crystal & symmetry & system & functional & remark & result & expt. \\
\hline
Mg$_2$Zn$_2$S$_3$Se & P3m1, no. 156 & -1% uniaxial deformation along [11$\bar{2}$0] & SOGGA & - & mean electronic dielectric constant ε$_∞$ 5.333; directionally averaged long-wavelength refractive index 2.309 & - \\
In5AlAs3Bi3 & P3m1 & -1% uniaxial strain along [11-20] & PET-OMat-S+D3(BJ) (machine-learned potential) & - & mean atomic volume 32.2 Å^3/atom & - \\
Mn6N & P-31m & -1.6% biaxial strain in the (0001) plane & r2SCAN+rVV10 & - & mean atomic volume 9.6 Å^3/atom & - \\
Zn$_2$Ga$_3$InO$_8$ & R$\bar{3}$m, no. 166 & - & DFT-LDA & doubtful & directional harmonic mean hole mass ⟨1/m$_h$*⟩⁻¹ 2.513 m₀ & - \\
β-ZnMoO$_4$ & - & +3% uniaxial deformation along [001] & r2SCAN+D3(BJ)-ATM & - & total energy per atom referenced to zero strain 5.948 meV per atom; uniaxial stress σ (positive in tension) 5.895 GPa & - \\
CsMgH$_2$F & P4/mmm, no. 123 & - & SOGGA & - & directional harmonic mean hole mass ⟨1/m$_h$*⟩⁻¹ 0.532 m₀; Hill shear modulus 34.64 GPa; Young's modulus E in the Hill approximation 82.68 GPa; elastic stiffness c11 68.45 GPa; elastic stiffness c12 27.72 GPa & - \\
W$_3$TiV$_2$C$_6$ & P3m1, no. 156 & - & PET-OMAD-S (machine-learned potential) & - & wavenumber of the lowest-lying optical phonon at the Brillouin zone centre (negative if imaginary) 57.07 1/cm & - \\
Zr$_4$Sn$_2$CN & P$\bar{3}$m1, no. 164 & - & DFT (PBEsol) & - & mean atomic volume 17.2 Å^3/atom & - \\
chalcopyrite MgSiP$_2$ & I$\bar{4}$2d, no. 122 & -2% uniaxial deformation along [110] & SevenNet-0 (machine-learned potential) & - & mean atomic volume 21.1 Å^3/atom & unstrained MgSiP2 (I-42d): volume 20.65 Å³/atom (diffraction) \\
TiTa$_2$Mn & P4/mmm, no. 123 & - & DFT (PBEsol) & - & wavenumber of the lowest-lying optical phonon at the Brillouin zone centre (negative if imaginary) 101.8 1/cm & - \\
Ca2AlGaTa2O10 & C2 & - & WC & - & calculated energy band gap 3.80 eV & - \\
Z-phase TaCrN & P4/nmm, no. 129 & - & r2SCAN meta-GGA & without LO-TO splitting & highest-frequency Γ mode without LO–TO splitting 588 1/cm & - \\